Calculated properties

## Li8ZrO6 (R-3)
HSE06 results
theoretical band gap: 6.72 eV

## Re2CaO8 (I-4)
HSE06 results
theoretical band gap: 5.03 eV

## BiCsP2Se6 (Pc)
r2SCAN results
theoretical band gap: 1.69 eV

## CaZrN2 (R-3m)
DD-r2SCANH with spin-orbit coupling results
theoretical band gap: 1.49 eV

## Ir2SrGe2 (I4/mmm)
PBEsol results
theoretical band gap: 0.00 eV

## InNaSiO4 (Pnma)
HSE06 results
theoretical band gap: 4.81 eV

## YZn3 (Pnma)
r2SCAN+rVV10 results
theoretical band gap: 0.00 eV

## NbIrAs (Pnma)
PBE results
theoretical band gap: 0.00 eV

## TaTlK2S4 (P21), non-spin-polarized
r2SCAN+rVV10 results
theoretical band gap: 2.72 eV

## AlCu4Ca (Cmmm)
BEEF-vdW results
theoretical band gap: 0.00 eV

## NbOBr3 (Imm2)
HSE06 results
theoretical band gap: 2.75 eV

## ZrVO3(PO4) (P-3)
r2SCAN results
theoretical band gap: 2.63 eV

## Sr2ZnP2 (Pmmn)
DD-r2SCANH with spin-orbit coupling results
theoretical band gap: 1.28 eV

## YCuTe2 (P63mc)
HSE06 results
theoretical band gap: 1.11 eV
observed: YCuTe2 (low-temperature trigonal, P-3m1): band gap 0.6 eV (ceramic)

## KMgH3 (Pm-3m)
HSE06 results
theoretical band gap: 3.61 eV

## GaNH2F2 (C2/m)
r2SCAN+rVV10 results
theoretical band gap: 5.26 eV